DFT results

When IrGe (Pnma) is measured, the volume is 15.37 Å³/atom (diffraction).
Task: estimate the SOGGA result for IrGe (space group Pnma).
Answer: volume 15 Å^3/atom

Task: estimate the GW (G₀W₀@r²SCAN) result for wurtzite MgS (space group P63mc).
Answer: computed Eg (direct) 5.495 eV

Task: estimate the PET-MAD-S 1.6+D3(BJ) (machine-learned potential) result for PN2F5 (space group P1).
Answer: Voigt–Reuss–Hill shear modulus 2.47 GPa, VRH Young's modulus 6.72 GPa and Hill-averaged Poisson ratio 0.357

Task: estimate the HSE06 result for CsIrS2 (space group R3m) (remark: without LO-TO splitting).
Answer: highest phonon wavenumber at q = 0 (without LO–TO splitting) 345 cm⁻¹